Simulation summary

1. löllingite-type RuAs₂: DFT (r2SCAN) lattice constant a 5.436 Å, lattice constant b 6.202 Å, lattice constant c 3.001 Å, density 8.236 g/cm³, mean distance to the nearest neighbour 2.456 Å [measured: a = 5.428, b = 6.183, c = 2.969 Å (diffraction, on the paper's own axes), density = 8.25 g/cm³ (marcasite, from X-ray cell)]